First-principles data

When hexagonal gallium(II) oxide [P6₃mc, no. 186] is calculated with DFT (PBEsol), the formation energy from the elements is -1.08 eV/atom. When La3Pt6CuAu2 [C2/m] is calculated with PET-OMat-S (machine-learned potential), the formation energy from the elements is -0.71 eV/atom. When tetragonal RbNa₂SbO₄ [I4̄2m, no. 121] ((001) plane strained biaxially by +3%, remaining dimensions unchanged) is calculated with r2SCAN+D3(BJ), the E_strain is 11.13 meV per atom and the average in-plane stress (σxx + σyy)/2 (tensile > 0) is 3.297 GPa. When monoclinic Ga₃Al₂Bi₅ [C2, no. 5] is calculated with DFT (LDA), the mean atomic volume is 30.7 Å³/atom. When orthorhombic AgAl₃ [Pmmm, no. 47] is calculated with rev-vdW-DF2, the mean atomic volume is 16.7 Å³/atom. We ran hybrid DFT (HSE06) on orthorhombic CaO₃ [Aea2, no. 41] and found that its calculated energy gap is 4.77 eV. When triclinic MgZn₂In₂Se₆ [P1, no. 1] is calculated with MACE-MPA-0 (machine-learned potential), the softest optical mode frequency at q = 0 (negative if unstable) is 44.21 cm-1. We ran DFT (PBEsol) on trigonal WHfMoO₆ [P312, no. 149] and found that its softest optical mode frequency at q = 0 (negative if unstable) is 114.0 cm-1. When rhombohedral potassium metaniobate [R3̄, no. 148] is calculated with DFT (PBEsol) (remark: without LO-TO splitting), the highest phonon wavenumber at q = 0 (without LO–TO splitting) is 772 cm-1. Experiment gives KNbO3 (orthorhombic perovskite, Amm2) a highest zone-centre phonon of 601 cm⁻¹ (ceramic, Raman). We ran PBEsol+DMFT on orthorhombic Sc₂NiBi [Amm2, no. 38] and found that its highest long-lived on-site d-electron moment in the paramagnetic (PM) phase is 0.050 Bohr magnetons, its maximum instantaneous local moment of a d shell is 1.009 Bohr magnetons and its m*/m_band is 1.085. When tetragonal MgAg₂SiSe₄ [I4̄2m, no. 121] is calculated with r2SCAN+SOC (remark: doubtful), the hole effective mass mh* harmonically averaged over directions is 0.391 mₑ. When V3Ta2WC6 [P4mm] is calculated with SevenNet-0 (machine-learned potential), the G_VRH is 59.66 GPa, the E_VRH is 168.9 GPa, the elastic tensor component C11 is 414.6 GPa, the elastic tensor component C12 is 331.6 GPa, the elastic tensor component C13 is 248.6 GPa and the elastic tensor component C33 is 514.8 GPa.